compound & symmetry & system & measured & functional & result \\
\hline
InGeGaTe3 & I4mm & (100) in-plane biaxial strain of -1% & - & r2SCAN+SOC & atomic volume 28 Å³ per atom \\
Zr3In & P6_3/mmc & - & Zr3In (Pm-3m): volume = 22.18 Å³/atom (diffraction) & r²SCAN & atomic volume 22 Å³ per atom \\
BiCuSeO & P4/nmm & - & - & PBEsol & atomic volume 17 Å³ per atom \\
GeS & P3m1 & - & GeS (orthorhombic layered alpha-GeS, Pnma): band gap = 1.69 eV (0 K, optical absorption) & HSE06 & calculated band gap 0.8 eV \\
AlGa3N2P2 & P3m1 & - & - & PBEsol+SOC & calculated band gap 0.0 eV \\
ScBiS2 & C2/c & - & - & LDA & E_f -1.4 eV per atom \\
MgZnGeS4 & I-4 & +1.2% axial strain in the [110] direction & - & PBEsol & lowest Γ-point phonon frequency excluding acoustic modes (imaginary reported as negative) 101.3 1/cm; one-third of the trace of the high-frequency dielectric tensor 5.797; n∞ (orientational average) 2.408 \\
Cs2MoOBr5 & I4mm & - & - & r²SCAN & calculated band gap 1.4 eV \\